We ran hybrid DFT (HSE06) on Al₄P₃N (Pm3̄m) and found that its E_form is -0.2 eV atom⁻¹. We ran DFT-PBEsol on Ti₂IrNi₃ (R3̄m) and found that its atomic volume is 13 Å³/atom. When Rh₃CuGa₂ (P3̄m1) is calculated with hybrid DFT (HSE06), the calculated bandgap energy is 0.0 eV. When hexagonal GaTe (P6₃/mmc) is calculated with HSE06+D3(BJ), the calculated E_g (direct) is 1.202 eV. In experiments on GaTe (P63/mmc), the smallest direct gap is 1.45 eV (film, optical transmission). When SrSbAs (Cmcm) (on the lattice of SrBiAs) is calculated with MS-B86bl (remark: doubtful), the electronic density of states near the Fermi level (within about 0.2 eV) is 0.317 states/eV per atom. When SrAsH (R3m) is calculated with DFT (r2SCAN), the hole effective mass m_h* harmonically averaged over directions is 0.291 mₑ. When Rb2MgH4 (I4/mmm) is calculated with DD-RSH-CAM, the calculated E_g (direct) is 6.060 eV. When Ta₃Mg (P4/mmm) (using the Ta₃In cell parameters) is calculated with hybrid DFT (HSE06), the electronic density of states near the Fermi level (within about 0.2 eV) is 0.668 states/eV per atom and the average band velocity magnitude at E_F is 4.123 10⁵ m/s. We ran DFT-PBEsol on MgZn₅S₆ (Pmm2) and found that its ε(0) is 9. When ZrPd₂Zn (I4/mmm) is calculated with DFT-PBEsol, the calculated bandgap energy is 0.0 eV. We ran DD-r2SCANH on Ca3CdO4 (Pmmm) (-0.5% biaxial strain in the (001) plane) and found that its calculated E_g (direct) is 5.436 eV. We ran PET-MAD-S 1.6 (machine-learned potential) on SrSnZnSb₂ (Cmc2₁) and found that its Voigt–Reuss–Hill shear modulus is 21.64 GPa, its polycrystalline Young's modulus (Hill) is 54.78 GPa, its Hill-averaged Poisson ratio is 0.266, its longitudinal sound speed in the polycrystalline material is 3.405 km s⁻¹, its shear sound speed (polycrystalline) is 1.924 km s⁻¹ and its Debye temperature Θ_D from the average sound velocity is 206.7 K.